Crystal & Symmetry & Case & Method & Remark & Result & lab value \\
\hline
Na2IrO3 & C2/m & -1.5% biaxial strain in the (001) plane & DFT (PBE) & - & lattice parameter along the a axis 5.457 Å; cell parameter along the b axis 9.427 Å; lattice parameter c 5.688 Å; D_calc 6.872 g/cm3; average distance from each atom to its closest neighbor 2.134 Å; shortest Na–neighbor distance in the first coordination shell 2.280 Å & Na2IrO3 (monoclinic honeycomb, C2/m): a = 5.427, b = 9.395, c = 5.614 Å (single crystal, x-ray diffraction, on the paper's own axes) \\
2H-molybdenum ditelluride & - & at 0.5 GPa & r²SCAN+rVV10 & - & m_e* 0.50 m₀ & - \\
Gd8CoGa3 & P63mc & - & PBE+U & - & volume 26 Å³ per atom & - \\
PbAl2HfO6 & Imm2 & - & DFT (PBE) & - & theoretical direct band gap 3.393 eV & - \\
GST124 (GeSb2Te4) & - & atomically thin sheet & hybrid DFT (HSE06) & - & theoretical band gap 1.0 eV & - \\
hafnium titanium oxide (HfTi2O6) & No. 5 & - & revPBE & - & volume 22 Å³ per atom & - \\
Tl3AsS3 & No. 160 & - & GW (G0W0 from PBE) & - & theoretical band gap 1.3 eV & - \\
InAl2P3 & Cmc21 & - & GLLB-SC & - & theoretical band gap 3.0 eV & - \\
ZnSn2GeO4 & No. 8 & at 4 GPa & SCAN & - & theoretical band gap 1.3 eV & - \\
niobium telluride (Nb5Te4) & No. 87 & - & DFT (LDA) & - & theoretical band gap 0.0 eV & - \\
GeZrO4 & No. 166 & - & DFT (r2SCAN) & - & enthalpy of formation -2.4 eV per atom & - \\
lithium gold iodide (Li3AuI4) & No. 139 & - & PET-MAD-S 1.6 (machine-learned potential) & - & volume 27 Å³ per atom & - \\
scheelite strontium tungstate & - & +3.6% uniaxial strain along [001] & DFT (PBEsol) & - & ε_s 9 & unstrained SrWO4 (I41/a): static permittivity = 7.9 (ceramic, microwave frequency) \\
potassium iron hafnium oxide (KFeHf2O6) & No. 38 & - & DFT (PBEsol) & not the ground state & volume 14 Å³ per atom & - \\
chalcopyrite copper aluminum sulfide & No. 122 & +4.5% uniaxial strain along [100], other dimensions held & DFT (PBE) & - & directionally averaged hole effective mass (harmonic mean) 0.755 m₀; uniaxial stress (tension positive) 4.493 GPa & unstrained CuAlS2 (I-42d): hole mass = 1.1 m_e (single crystal, heavy holes, topmost valence band V1, from exciton translation mass 1.0-1.3, exciton reflectivity analysis) \\
In2B2AsSb3 & No. 25 & - & PET-OMat-S (machine-learned potential) & doubtful: it relaxed to a cell whose proportions differ from the given one's by over 8% & enthalpy of formation 0.3 eV per atom & - \\
sodium gold indium phosphide (Na2AuInP2) & No. 115 & - & DFT (PBE) & - & enthalpy of formation -0.2 eV per atom & - \\
Pb6SSe2Te3 & No. 5 & +2.4% biaxial strain in the (100) plane, other dimensions held & DFT (PBE) & - & m_e* 0.17 m₀ & - \\
BaPCl & No. 9 & - & HSE06@PBE & - & theoretical band gap 1.7 eV & - \\
InGa5As3Sb3 & No. 8 & +2.25% shear strain between [100] and [010] & DFT (PBEsol) & - & average distance from each atom to its closest neighbor 2.519 Å; shortest Ga–neighbor distance in the first coordination shell 2.443 Å; d_max from Ga to its first coordination shell 2.680 Å & - \\
In5P3As2 & No. 119 & - & PET-OMAD-S+D3(BJ) (machine-learned potential) & - & Voigt–Reuss–Hill shear modulus 28.25 GPa; Hill-averaged Young's modulus 74.03 GPa; C11 110.3 GPa; C12 32.25 GPa; C13 53.14 GPa; C33 87.74 GPa & - \\
lead monoxide (PbO) & No. 31 & +0.8% biaxial strain in the (010) plane & rev-vdW-DF2 & - & minimum optical phonon frequency ω_min at the Γ point (imaginary modes negative) 53.56 cm-1 & - \\
HgNi2As2O8 & Fddd & - & PBE+U & - & net magnetization 0.0 μ_B/atom & - \\
gallium aluminum antimonide (GaAlSb2) & No. 46 & - & optB88-vdW & doubtful: it includes the strain energy of another functional's geometry & E − E(P-4m2 ordering) -0.670 meV per atom & - \\